{"compound": "monoclinic ordered Sn₀.₂₅Ge₀.₃₇₅Si₀.₃₇₅", "space_group": "No. 8", "system": "+1% [100] uniaxial strain", "method": "MACE-MPA-0 (machine-learned potential)", "atomic volume [Å³/atom]": 24.8}
{"compound": "V3Al", "space_group": "Pm-3n", "system": "spins alternating (111) planes", "method": "DFT (PBE)", "atomic volume [Å³/atom]": 13.9}
{"compound": "orthorhombic Ti₂RuIrO₈", "space_group": "No. 35", "system": "-1% [010] uniaxial strain", "method": "SevenNet-0 (machine-learned potential)", "atomic volume [Å³/atom]": 10.9}
{"compound": "orthorhombic Cu₆SnSb", "space_group": "No. 25", "system": "+1.5% [001] uniaxial strain", "method": "BLYP", "remark": "doubtful: it relaxed to a cell whose proportions differ from the given one's by over 8%", "atomic volume [Å³/atom]": 16.2}
{"compound": "tetragonal TlAsGe₂N₄", "space_group": "No. 82", "system": "under 2 GPa pressure", "method": "MACE-MPA-0 (machine-learned potential)", "atomic volume [Å³/atom]": 14.1}
{"compound": "hexagonal ordered NbS₀.₅Se₁.₅", "space_group": "No. 187", "method": "GFN1-xTB (tight binding)", "atomic volume [Å³/atom]": 17.2}
{"compound": "rhombohedral SrTiNi₂Sb₂", "space_group": "No. 160", "method": "DFT (PBE)", "atomic volume [Å³/atom]": 21.6}
{"compound": "orthorhombic CoNi₃Si₈", "space_group": "No. 47", "system": "under 5 GPa pressure", "method": "DFT-LDA", "atomic volume [Å³/atom]": 12.1}
{"compound": "orthorhombic ordered Mo₀.₂₅W₀.₇₅S₂", "space_group": "No. 44", "system": "+2.4% [001] uniaxial strain", "method": "PET-OMAD-S+D3(BJ) (machine-learned potential)", "atomic volume [Å³/atom]": 16.7}
{"compound": "trigonal MgZn₂O₃", "space_group": "No. 156", "system": "(101̄0) biaxial strain, ε = -1.5%", "method": "DFT (PBEsol)", "atomic volume [Å³/atom]": 11.7}
{"compound": "trigonal ScIn₂N₃", "space_group": "No. 156", "method": "DFT-LDA", "atomic volume [Å³/atom]": 14.8}
{"compound": "epsilon-Ti₂N", "space_group": "No. 136", "measured": "volume = 12.37 Å³/atom (diffraction)", "method": "r2SCAN meta-GGA", "atomic volume [Å³/atom]": 12.3}
{"compound": "orthorhombic TiGeO₄", "space_group": "No. 65", "method": "DFT (PBEsol)", "atomic volume [Å³/atom]": 9.9}
{"compound": "zinc-blende InP", "space_group": "F-43m", "system": "+2.4% uniaxial strain along [001]", "measured": "unstrained InP (F-43m): volume = 25.41 Å³/atom (diffraction)", "method": "PET-OMat-S+D3(BJ) (machine-learned potential)", "atomic volume [Å³/atom]": 25.7}
{"compound": "rhombohedral ScGaAl₂O₆", "space_group": "No. 146", "system": "+0.5% [0001] uniaxial strain", "method": "DFT (PBEsol)", "atomic volume [Å³/atom]": 9.5}
{"compound": "2H-Ag", "measured": "volume = 17.81 Å³/atom (diffraction)", "method": "r2SCAN meta-GGA", "atomic volume [Å³/atom]": 17.4}
{"compound": "rhombohedral ordered HgSe₀.₅Te₀.₅", "space_group": "No. 160", "method": "PET-OMat-S (machine-learned potential)", "atomic volume [Å³/atom]": 33.9}
{"compound": "orthorhombic HfSnS₄", "space_group": "No. 65", "system": "(001) biaxial strain, ε = -2%", "method": "PET-OMat-S (machine-learned potential)", "atomic volume [Å³/atom]": 22.8}
{"compound": "cubic SnF₂", "space_group": "No. 225", "measured": "SnF2 (P212121): volume = 18.11 Å³/atom (diffraction)", "method": "MACE-MPA-0 (machine-learned potential)", "atomic volume [Å³/atom]": 17.2}
{"compound": "LaCu2Si2", "space_group": "I4/mmm", "method": "r2SCAN meta-GGA", "atomic volume [Å³/atom]": 17.0}
{"compound": "B2 RuAl", "space_group": "No. 221", "measured": "volume = 13.39 Å³/atom (diffraction)", "method": "r2SCAN meta-GGA", "atomic volume [Å³/atom]": 13.3}
{"compound": "cubic K₂SnCl₆", "space_group": "No. 225", "system": "(001) biaxial strain, ε = +0.75%", "measured": "unstrained K2SnCl6 (Fm-3m): volume = 27.45 Å³/atom (diffraction)", "method": "PET-MAD-S 1.6 (machine-learned potential)", "atomic volume [Å³/atom]": 28.0}
{"compound": "shandite-type Ni3Sn2S2", "space_group": "R-3m", "system": "+1% biaxial strain in the (11-20) plane", "measured": "unstrained Ni3Sn2S2 (R-3m): volume = 16.19 Å³/atom (diffraction)", "method": "PET-MAD-S 1.6 (machine-learned potential)", "atomic volume [Å³/atom]": 16.6}
{"compound": "wurtzite CuI", "measured": "volume = 28.51 Å³/atom (diffraction)", "method": "DFT (PBE)", "atomic volume [Å³/atom]": 28.1}